Calculations on perovskite SrTaO2N (I4/mcm) with DFT-HSE06 yield a cell volume per atom of 12.9 Å^3/atom. Calculations on lanthanum nickel aluminum oxide (La2NiAlO6) (R32) with r2SCAN+U yield a cell volume per atom of 11.2 Å^3/atom. Calculations on calcium beryllium germanide (CaBeGe) (P6_3/mmc) with DFT-r2SCAN yield a cell volume per atom of 19.4 Å^3/atom. Experiment gives GeO2 (P3121) a volume of 13.53 Å³/atom (diffraction). With r2SCAN+rVV10, we obtain for α-quartz GeO2 (P3121) a cell volume per atom of 13.2 Å^3/atom. With r2SCAN+U+rVV10, we obtain for cobalt tungsten iodide (CoWI5) (C2/m) a cell volume per atom of 37.9 Å^3/atom. With DFT-r2SCAN, we obtain for Ca2PtN2 (I4/mmm) a cell volume per atom of 16.1 Å^3/atom. Calculations on RbAu2PS4 (I222) with r2SCAN+rVV10 yield a cell volume per atom of 25.1 Å^3/atom. Calculations on La7Ni2B4C7 (I4/mmm) with DFT-r2SCAN yield a cell volume per atom of 16.4 Å^3/atom.